With PBEsol0, we obtain for the point defect Mn_Pb in lead diselenide (PbSe2) (No. 140) (1 of 8 replaced) a calculated largest energy gap near the Fermi level of 1.106 eV, a calculated highest occupied to lowest unoccupied eigenvalue gap of 1.106 eV, a net magnetic moment of the simulation cell (spin only) of 5 Bohr magnetons and a maximum spin magnetic moment on a single atom of 4.547 Bohr magnetons.
With DD-r2SCANH, we obtain for the point defect Se_Br in Sn3Br2I4 (No. 164) (with 25% selenium) (remark: doubtful: the moment doesn't fit the electron count, so bands are partly filled on this k-mesh) a calculated largest energy gap near the Fermi level of 1.131 eV, a calculated highest occupied to lowest unoccupied eigenvalue gap of 0.000 eV, a net magnetic moment of the simulation cell (spin only) of 0.555 Bohr magnetons and a maximum spin magnetic moment on a single atom of 0.183 Bohr magnetons.
With RS-DDH, we obtain for the neutral point defect O_i in YSO (No. 64) (supercell of 36 atoms) a calculated largest energy gap near the Fermi level of 2.605 eV and a calculated highest occupied to lowest unoccupied eigenvalue gap of 2.605 eV.
With HSE06, we obtain for the point defect Zn_Ag in silver hexafluorotitanate (Ag2TiF6) (No. 162) (1 of 6 replaced) a calculated largest energy gap near the Fermi level of 4.006 eV and a calculated highest occupied to lowest unoccupied eigenvalue gap of 0.000 eV.
Calculations on Cs2GeSe4 (No. 2) with PBEsol yield a calculated largest energy gap near the Fermi level of 1.524 eV and a calculated highest occupied to lowest unoccupied eigenvalue gap of 1.524 eV.
With PBEsol, we obtain for the point defect In_Mg (site 2 of 2) in Mg3Zn4O7 (magnesium zinc oxide) (No. 44) (1 of 6 replaced) a calculated largest energy gap near the Fermi level of 1.026 eV and a calculated highest occupied to lowest unoccupied eigenvalue gap of 0.000 eV.
Calculations on the point defect In_Sn in Ba3Sn2O7 (barium tin oxide) (No. 139) (1 of 4 replaced) with r²SCAN yield a calculated largest energy gap near the Fermi level of 2.797 eV and a calculated highest occupied to lowest unoccupied eigenvalue gap of 0.000 eV.
With DD-PBE0, we obtain for the neutral point defect Ta_i in lutetium tantalate (LuTaO4) (No. 14) (supercell of 48 atoms) a calculated largest energy gap near the Fermi level of 2.682 eV, a calculated highest occupied to lowest unoccupied eigenvalue gap of 1.434 eV, a net magnetic moment of the simulation cell (spin only) of 1 Bohr magnetons and a maximum spin magnetic moment on a single atom of 0.213 Bohr magnetons.
With GW (G0W0 from HSE06), we obtain for the point defect Te_Se (site 2 of 5) in ordered Hg0.4Zn0.6Se (No. 8) (1 of 15 replaced) a calculated largest energy gap near the Fermi level of 1.132 eV and a calculated highest occupied to lowest unoccupied eigenvalue gap of 1.132 eV.
With RS-DDH, we obtain for the neutral point defect V_S (site 3 of 4) in ordered Mg0.4Zn0.6S0.8Se0.2 (No. 8) (supercell of 30 atoms) a calculated largest energy gap near the Fermi level of 3.345 eV and a calculated highest occupied to lowest unoccupied eigenvalue gap of 3.345 eV.
With r2SCAN+D4, we obtain for Ga9Al6P3As11Te (No. 1) a calculated largest energy gap near the Fermi level of 1.621 eV and a calculated highest occupied to lowest unoccupied eigenvalue gap of 0.000 eV.
Calculations on the neutral point defect V_O (next to 3 Sc and 3 Zn) in Sc2Zn2O5 (scandium zinc oxide) (No. 164) (supercell of 36 atoms) with PBEsol yield a calculated largest energy gap near the Fermi level of 1.663 eV and a calculated highest occupied to lowest unoccupied eigenvalue gap of 1.663 eV.
Calculations on the neutral point defect O_i in RbAuI4O12 (No. 5) (supercell of 36 atoms) with DD-PBE0 yield a calculated largest energy gap near the Fermi level of 3.594 eV and a calculated highest occupied to lowest unoccupied eigenvalue gap of 3.594 eV. When undoped RbAuI4O12 (C2) is measured, the band gap is 2.5 eV.
With HISS, we obtain for the point defect As_N in YTiNO2 (No. 24) (1 of 8 replaced) a calculated largest energy gap near the Fermi level of 2.224 eV and a calculated highest occupied to lowest unoccupied eigenvalue gap of 2.224 eV.
Calculations on CaH12O6Cl2 (P321) with r2SCAN+rVV10 yield a calculated largest energy gap near the Fermi level of 5.412 eV and a calculated highest occupied to lowest unoccupied eigenvalue gap of 5.412 eV.
With PBEsol+U, we obtain for Na substituting for Li in LiUO3 (R3c) (1 in 8) (remark: doubtful) a calculated largest energy gap near the Fermi level of 3.062 eV.
With HSE06, we obtain for the neutral point defect V_Ga in In2GaN3 (indium gallium nitride) (No. 20) (supercell of 24 atoms) a calculated largest energy gap near the Fermi level of 0.726 eV, a calculated highest occupied to lowest unoccupied eigenvalue gap of 0.726 eV, a net magnetic moment of the simulation cell (spin only) of 3 Bohr magnetons and a maximum spin magnetic moment on a single atom of 0.707 Bohr magnetons.
With DD-PBE0, we obtain for the point defect Lu_Gd (site 1 of 3) in monoclinic gadolinia (No. 12) (1 of 12 replaced) a calculated largest energy gap near the Fermi level of 5.487 eV, a calculated highest occupied to lowest unoccupied eigenvalue gap of 5.487 eV, a net magnetic moment of the simulation cell (spin only) of 77 Bohr magnetons and a maximum spin magnetic moment on a single atom of 6.918 Bohr magnetons. In the lab, Gd2O3 (C2/m) shows an optical gap of 5.1 eV (roughly, at an unstated temperature, by electron energy-loss spectroscopy, on a thinned polycrystal).
Calculations on the point defect Sn_Ga in a sheet of RhGaSe3 (rhodium gallium selenide) (1 of 4 replaced) with HSE06 (remark: doubtful: a missing or small moment may come from starting with too little spin, or none) yield a calculated largest energy gap near the Fermi level of 0.753 eV, a net magnetic moment of the simulation cell (spin only) of 0.000 Bohr magnetons and a maximum spin magnetic moment on a single atom of 0.000 Bohr magnetons.
With TASK, we obtain for a neutral As interstitial in Hg2AsCl2 (C2/m) (40-atom cell) a calculated largest energy gap near the Fermi level of 1.421 eV and a calculated highest occupied to lowest unoccupied eigenvalue gap of 0.000 eV.
Calculations on the point defect Cu_Mn in Ag2MnI4 (silver manganese iodide) (No. 111) (1 of 4 replaced) with HSE06+D3(BJ) (remark: doubtful) yield a calculated largest energy gap near the Fermi level of 2.600 eV and a net magnetic moment of the simulation cell (spin only) of 14 Bohr magnetons.
With r²SCAN, we obtain for ordered In0.5Ga0.5P0.25As0.75 (No. 42) a calculated largest energy gap near the Fermi level of 0.526 eV and a calculated highest occupied to lowest unoccupied eigenvalue gap of 0.526 eV.
With HSE06, we obtain for a neutral Ir vacancy in Ti2Fe2IrRhAl2 (P-4m2) (32-atom cell) a calculated largest energy gap near the Fermi level of 1.131 eV and a calculated highest occupied to lowest unoccupied eigenvalue gap of 0.000 eV.
With DD-r2SCANH, we obtain for Br substituting for O (6-fold site) in CsNaTiO3 (Cmcm) (1 in 24) (remark: doubtful) a calculated largest energy gap near the Fermi level of 3.966 eV.
With r²SCAN, we obtain for the point defect Se_F (next to 1 Hf and 1 Li) in Li2CaHfF8 (lithium calcium hafnium fluoride) (No. 82) (1 of 32 replaced) a calculated largest energy gap near the Fermi level of 3.204 eV and a calculated highest occupied to lowest unoccupied eigenvalue gap of 1.190 eV.
Calculations on Cs3TeO3F3 (R3) with HSE06 yield a calculated largest energy gap near the Fermi level of 4.823 eV and a calculated highest occupied to lowest unoccupied eigenvalue gap of 4.823 eV.
Calculations on Rh substituting for Mg in orthorhombic MgSiN2 (Pna21) (1 in 8) with DD-r2SCANH yield a calculated largest energy gap near the Fermi level of 3.356 eV, a calculated highest occupied to lowest unoccupied eigenvalue gap of 3.356 eV, a net magnetic moment of the simulation cell (spin only) of 1 Bohr magnetons and a maximum spin magnetic moment on a single atom of 0.752 Bohr magnetons. In the lab, undoped MgSiN2 (wurtzite-type superstructure, orthorhombic, Pna21) shows a band gap of 5.6 eV (powder, X-ray absorption and emission spectroscopy).
With r2SCAN0, we obtain for V substituting for Al in chalcopyrite CuAlS2 (I-42d) (1 in 8) a calculated largest energy gap near the Fermi level of 3.241 eV, a calculated highest occupied to lowest unoccupied eigenvalue gap of 3.241 eV, a net magnetic moment of the simulation cell (spin only) of 2 Bohr magnetons and a maximum spin magnetic moment on a single atom of 1.842 Bohr magnetons. Experimentally, undoped CuAlS2 (chalcopyrite, I-42d) has a band gap of 3.5 eV.
Calculations on the neutral point defect S_i in Cs2Cd2SPo2 (No. 12) (supercell of 28 atoms) with SCAN+rVV10 yield a calculated largest energy gap near the Fermi level of 0.863 eV and a calculated highest occupied to lowest unoccupied eigenvalue gap of 0.863 eV.
With DD-RSH-CAM, we obtain for RbCdZrF7 (Cmcm) a calculated largest energy gap near the Fermi level of 11.66 eV and a calculated highest occupied to lowest unoccupied eigenvalue gap of 11.66 eV.
With r2SCAN+D3(BJ)-ATM, we obtain for the point defect C_P in ordered Ga1.5Al1.5N2P (No. 115) (1 of 8 replaced) a calculated largest energy gap near the Fermi level of 0.580 eV and a calculated highest occupied to lowest unoccupied eigenvalue gap of 0.000 eV.
Calculations on the point defect Na_K in KAcCl4 (potassium actinium chloride) (No. 123) (with 12.5% sodium) with HSE06 yield a calculated largest energy gap near the Fermi level of 5.837 eV and a calculated highest occupied to lowest unoccupied eigenvalue gap of 5.837 eV.